First-principles data

Crystal & Space group & System & Functional & Mean atomic volume [A^3/atom] & experimental value \\
\hline
CdS & No. 194 & - & DFT-r2SCAN & 24.2 & CdS (F-43m): volume 24.81 Å³/atom (diffraction) \\
TiCuSi & No. 189 & - & DFT-r2SCAN & 13.7 & - \\
KBa7Sr7Gd(O2)16 & P1 & - & DFT-r2SCAN & 15.5 & - \\
Ca$_3$SiO & No. 194 & - & r2SCAN+rVV10 & 25.8 & Ca3SiO (Pnma): volume 20.98 Å³/atom (diffraction) \\
Ti$_{12}$Mo$_4$N$_{15}$ & No. 164 & - & DFT-r2SCAN & 9.8 & - \\
CoIrB4 & Pmm2 & - & DFT-r2SCAN & 8.6 & - \\
Sc6Ge3N8 & P-3m1 & no spin & DFT-r2SCAN & 13.7 & - \\
Be9C3N2 & P2/m & - & DFT-r2SCAN & 6.8 & - \\
Ag$_2$Si$_3$O$_7$ & No. 36 & - & DFT-r2SCAN & 14.3 & - \\
Li$_2$Cu$_8$Mg$_2$As$_4$S$_{13}$ & No. 23 & - & DFT-r2SCAN & 19.2 & - \\
Nb3Se2S4 & P42/n & - & DFT-r2SCAN & 21.5 & - \\
ZrAl$_2$ & No. 227 & - & DFT-r2SCAN & 17.6 & - \\